Simulation summary

LDA gives TiTaNb₂Ru₄ (space group Amm2) a DOS within ~0.2 eV of EF of 0.940 states/eV per atom.

r2SCAN+SOC gives ordered Si₂.₅Ge₀.₅C₂ (space group R3m) (remark: doubtful: the cells may differ in a second way, such as a distortion that only some of them made, so their differences needn't come from the stated change) a DOS within ~0.2 eV of EF of 0.155 states/eV per atom.

RPBE gives ordered Ta₀.₅Nb₀.₅P (space group P3m1) (remark: doubtful) a DOS within ~0.2 eV of EF of 0.416 states/eV per atom.

PBE predicts that Nb₂Mo₂CN₃ (space group P2/m) (-1% uniaxial strain along [010]) has a DOS within ~0.2 eV of EF of 0.286 states/eV per atom, an E_strained − E_unstrained of 1.722 meV/atom and a uniaxial stress σ (positive in tension) of -5.144 GPa.

optB88-vdW gives PbZnSiS4 (space group R3m) a DOS within ~0.2 eV of EF of 0.292 states/eV per atom.

PBE+D3(BJ) gives InSb (space group P4/nmm) (on the lattice of InBi) (remark: doubtful) a DOS within ~0.2 eV of EF of 0.254 states/eV per atom and an average band velocity magnitude at EF of 6.008 10⁵ m/s.

LDA gives L12 FeNi₃ (space group Pm3̄m) a DOS within ~0.2 eV of EF of 0.804 states/eV per atom, a spin polarisation in the vicinity of the Fermi level of -59.58 % and a largest single-site spin moment (m_max) of 2.750 Bohr magnetons. As measured, it has an ordered moment of 2.97 μB (for Fe, neutron diffraction).

LDA gives NiAs-type CrSb (spins ferromagnetic) a DOS within ~0.2 eV of EF of 0.650 states/eV per atom, an average band velocity magnitude at EF of 3.979 10⁵ m/s, a spin polarisation in the vicinity of the Fermi level of 20.30 % and a largest single-site spin moment (m_max) of 2.381 Bohr magnetons. In the lab, CrSb (B8_1 (NiAs type), P63/mmc) shows an ordered moment of 2.7 μB (for Cr, given as 2S, below Neel point, neutron diffraction).